Q: What does r²SCAN+D4 give for α-quartz-type AsGaO4?
A: The isotropic shear modulus is 22.8 GPa, the Young's modulus (isotropic average) is 57.5 GPa, the polycrystalline Poisson's ratio ν is 0.258, the elastic stiffness constant C11 is 56.7 GPa, the elastic stiffness constant C12 is 24.4 GPa and the elastic stiffness constant C13 is 25.5 GPa.
Experimentally, AsGaO4 (P3121) has a C11 of 59.32 GPa (single crystal, Brillouin spectroscopy) and a C12 of 21.1 GPa (single crystal, Brillouin spectroscopy).

Task: estimate the r²SCAN+rVV10 result for half-Heusler BiErPd.
Answer: isotropic shear modulus 44.6 GPa, Young's modulus (isotropic average) 116 GPa, polycrystalline Poisson's ratio ν 0.296, elastic stiffness constant C11 149 GPa, elastic stiffness constant C12 67.1 GPa and elastic stiffness constant C13 67.1 GPa
Experimentally, it has a Young's modulus of 110 GPa (half-Heusler, polycrystal, PEM).

Task: estimate the r²SCAN+D4 result for rhombohedral Bi2Te3.
Answer: isotropic shear modulus 16.8 GPa, Young's modulus (isotropic average) 41.6 GPa, polycrystalline Poisson's ratio ν 0.237, elastic stiffness constant C11 67.2 GPa, elastic stiffness constant C12 17.7 GPa and elastic stiffness constant C13 15.6 GPa
Experiment gives it a shear modulus of 18 GPa (polycrystal, 300 K, resonant ultrasound), a Young's modulus of 47 GPa (polycrystal, 300 K, resonant ultrasound), a C11 of 68.5 GPa (280 K, ultrasound), a C12 of 21.8 GPa (280 K, ultrasound) and a C13 of 27.04 GPa (single crystal, 300 K).

Task: estimate the LAK result for α-Cr.
Answer: isotropic shear modulus 139 GPa, Young's modulus (isotropic average) 310 GPa, polycrystalline Poisson's ratio ν 0.116, elastic stiffness constant C11 348 GPa, elastic stiffness constant C12 28.2 GPa and elastic stiffness constant C13 28.2 GPa
In experiments on it, the shear modulus is 121 GPa (treated as isotropic solid), the Young's modulus is 279.1 GPa (293 K), the Poisson's ratio is 0.21 (293 K), the C11 is 346 GPa (single crystal) and the C12 is 66 GPa (single crystal).

Q: What does DFT-LDA give for A15 Mo3Si in Pm-3n?
A: The isotropic shear modulus is 141 GPa, the Young's modulus (isotropic average) is 363 GPa, the polycrystalline Poisson's ratio ν is 0.284, the elastic stiffness constant C11 is 520 GPa, the elastic stiffness constant C12 is 160 GPa and the elastic stiffness constant C13 is 160 GPa.
In experiments on Mo3Si (Pm-3n), the Young's modulus is 294.2 GPa (293 K) and the C11 is 505 GPa (single crystal, nanoindentation).

Q: What does revPBE give for zircon (O4SiZr)?
A: The isotropic shear modulus is 93.3 GPa, the Young's modulus (isotropic average) is 241 GPa, the polycrystalline Poisson's ratio ν is 0.291, the elastic stiffness constant C11 is 345 GPa, the elastic stiffness constant C12 is 52.7 GPa and the elastic stiffness constant C13 is 138 GPa.
Experimentally, O4SiZr (I41/amd) has a shear modulus of 109 GPa (zircon, single crystal, 298 K, isotropic average, nonmetamict), a Young's modulus of 210 GPa (zircon, ceramic, sintered, 5-15% porosity), a Poisson's ratio of 0.25 (zircon, 298 K), a C11 of 423 GPa (zircon), a C12 of 70.3 GPa (ultrasonic pulse superposition and phase comparison) and a C13 of 160 GPa (zircon, 293 K, resonant ultrasound spectroscopy).

Q: What does MS2 give for alpha-Ti in P63/mmc?
A: The isotropic shear modulus is 61.0 GPa, the Young's modulus (isotropic average) is 157 GPa, the polycrystalline Poisson's ratio ν is 0.285, the elastic stiffness constant C11 is 205 GPa, the elastic stiffness constant C12 is 83.1 GPa and the elastic stiffness constant C13 is 77.2 GPa.
Measurements on it find a shear modulus of 45 GPa (polycrystal, 298 K, commercial purity, grade 1, typical, torsion), a Young's modulus of 110 GPa (annealed), a Poisson's ratio of 0.31 (polycrystal, 298 K), a C11 of 160 GPa (experimental value quoted from Landolt-Börnstein), a C12 of 92 GPa (α, hexagonal close-packed, single crystal, 298 K, adiabatic) and a C13 of 69 GPa (hcp).

Task: estimate the vdW-DF2 result for hcp Ho in P6_3/mmc, No. 194.
Answer: isotropic shear modulus 25.6 GPa, Young's modulus (isotropic average) 64.1 GPa, polycrystalline Poisson's ratio ν 0.250, elastic stiffness constant C11 75.0 GPa, elastic stiffness constant C12 24.0 GPa and elastic stiffness constant C13 26.0 GPa
As measured, it has a shear modulus of 26.67 GPa (A3 (hexagonal)), a Young's modulus of 65.2 GPa (hcp), a Poisson's ratio of 0.237 (hcp), a C11 of 76.5 GPa (hexagonal, single crystal, 298 K), a C12 of 24.8 GPa (hcp, single crystal, 300 K) and a C13 of 21 GPa (hexagonal, single crystal, 298 K).

Q: What does DFT (PBE) give for rhombohedral C2CaK2O6 in R-3m, No. 166?
A: The isotropic shear modulus is 21.0 GPa, the Young's modulus (isotropic average) is 53.8 GPa, the polycrystalline Poisson's ratio ν is 0.279, the elastic stiffness constant C11 is 106 GPa, the elastic stiffness constant C12 is 32.0 GPa and the elastic stiffness constant C13 is 21.0 GPa.

Q: What does DFT (PBEsol) give for reedmergnerite (BNaO8Si3)?
A: The isotropic shear modulus is 45.7 GPa, the Young's modulus (isotropic average) is 112 GPa, the polycrystalline Poisson's ratio ν is 0.228, the elastic stiffness constant C11 is 210 GPa, the elastic stiffness constant C12 is 10.7 GPa and the elastic stiffness constant C13 is 47.1 GPa.

Task: estimate the OFR2 result for B1 NZr.
Answer: isotropic shear modulus 158 GPa, Young's modulus (isotropic average) 394 GPa, polycrystalline Poisson's ratio ν 0.243, elastic stiffness constant C11 561 GPa, elastic stiffness constant C12 102 GPa and elastic stiffness constant C13 102 GPa
In experiments on it, the shear modulus is 157 GPa (cubic rocksalt), the Young's modulus is 510 GPa (fcc), the Poisson's ratio is 0.26, the C11 is 471 GPa (rock salt) and the C12 is 88 GPa (rock salt).

Task: estimate the MS2 result for wulfenite (PbMoO4) in I41/a.
Answer: isotropic shear modulus 26.4 GPa, Young's modulus (isotropic average) 71.0 GPa, polycrystalline Poisson's ratio ν 0.343, elastic stiffness constant C11 115 GPa, elastic stiffness constant C12 70.2 GPa and elastic stiffness constant C13 54.6 GPa
Measurements on it find a shear modulus of 24 GPa, a Young's modulus of 66 GPa, a Poisson's ratio of 0.342 (298 K, Hill average from single-crystal elastic constants, ultrasonic pulse), a C11 of 108 GPa (experiment of Gabrielyan 1975), a C12 of 68.3 GPa (single crystal) and a C13 of 52.8 GPa (experiment of Coquin 1971).

Q: What does vdW-DF2 give for θ-Al2Cu in I4/mcm, No. 140?
A: The isotropic shear modulus is 25.7 GPa, the Young's modulus (isotropic average) is 69.1 GPa, the polycrystalline Poisson's ratio ν is 0.347, the elastic stiffness constant C11 is 135 GPa, the elastic stiffness constant C12 is 49.0 GPa and the elastic stiffness constant C13 is 41.0 GPa.
Experimentally, it has a shear modulus of 41.4 GPa (4.2 K, ultrasonic pulse-echo), a Young's modulus of 109.9 GPa (theta phase, 4.2 K, pulse-echo-overlap ultrasound) and a Poisson's ratio of 0.34 (4.2 K, ultrasonic pulse-echo).

Task: estimate the revPBE result for calcite CCaO3 in R-3c, No. 167.
Answer: isotropic shear modulus 30.3 GPa, Young's modulus (isotropic average) 78.9 GPa, polycrystalline Poisson's ratio ν 0.301, elastic stiffness constant C11 132 GPa, elastic stiffness constant C12 49.6 GPa and elastic stiffness constant C13 44.0 GPa
Measurements on it find a shear modulus of 32 GPa (295 K, Voigt-Reuss-Hill average of measured elastic constants), a Young's modulus of 88.3 GPa (polycrystal, pressed powder compact, 8 um particles, extrapolated to zero porosity, beam bending), a Poisson's ratio of 0.32 (calcite), a C11 of 138 GPa (calcite, single crystal), a C12 of 57.1 GPa (calcite, single crystal, 298 K) and a C13 of 54.64 GPa (calcite, single crystal, 300 K).

Q: What does rVV10 give for chalcopyrite P2SiZn?
A: The isotropic shear modulus is 54.1 GPa, the Young's modulus (isotropic average) is 133 GPa, the polycrystalline Poisson's ratio ν is 0.232, the elastic stiffness constant C11 is 133 GPa, the elastic stiffness constant C12 is 54.6 GPa and the elastic stiffness constant C13 is 59.8 GPa.

Q: What does optB86b-vdW give for monoclinic LiN3 in C2/m, No. 12?
A: The isotropic shear modulus is 14.8 GPa, the Young's modulus (isotropic average) is 39.3 GPa, the polycrystalline Poisson's ratio ν is 0.329, the elastic stiffness constant C11 is 70.9 GPa, the elastic stiffness constant C12 is 19.8 GPa and the elastic stiffness constant C13 is 14.9 GPa.